We ran r2SCAN+U on Cu2As2O7 in C2/m and found that its atomic volume is 12.3 Å^3/atom. Experiment gives Cu2As2O7 (C2/c) a volume of 12.40 Å³/atom (293 K, diffraction).
When NaRa2NpO6 in Fm-3m, no. 225 is calculated with r2SCAN, the atomic volume is 16.4 Å^3/atom.
When Y4SnC2Bi in P-6m2, no. 187 is calculated with r2SCAN, the atomic volume is 22.6 Å^3/atom.
When Ce2PuTaN6 in P2_1/c, no. 14 is calculated with r2SCAN, the atomic volume is 13.5 Å^3/atom.
When LiTl2IrCl6 in P-3m1 is calculated with r2SCAN+rVV10, the atomic volume is 23.8 Å^3/atom.
We ran r2SCAN on Sc2MgHf in P4/mmm, no. 123 and found that its atomic volume is 23.4 Å^3/atom.
When Ta5Ge3C in P6_3/mcm, no. 193 is calculated with r2SCAN, the atomic volume is 15.1 Å^3/atom.
When Li2Pb3US6 in C2/m is calculated with r2SCAN, the atomic volume is 23.9 Å^3/atom.
We ran r2SCAN+rVV10 on UI2Br2 in C2/c, no. 15 and found that its atomic volume is 40.4 Å^3/atom.
We ran r2SCAN on SrZnOTe in Cmc2_1, no. 36 and found that its atomic volume is 23.7 Å^3/atom.
When Sc2Co5NiB2 in P4/mbm, no. 127 is calculated with r2SCAN, the atomic volume is 10.9 Å^3/atom.
When C11H15FN2O5 in C2, no. 5 is calculated with r2SCAN+rVV10, the atomic volume is 8.8 Å^3/atom.
We ran r2SCAN on Ir2NiGa in P4/mmm, no. 123 and found that its atomic volume is 13.1 Å^3/atom.
When Ca3Cu6P5 in Pmmn, no. 59 is calculated with r2SCAN, the atomic volume is 15.9 Å^3/atom.
When La4Bi2PN2 in C2/m is calculated with r2SCAN+rVV10, the atomic volume is 29.8 Å^3/atom.
When Ba3GaSb3 in Pnma is calculated with r2SCAN+rVV10, the atomic volume is 37.6 Å^3/atom.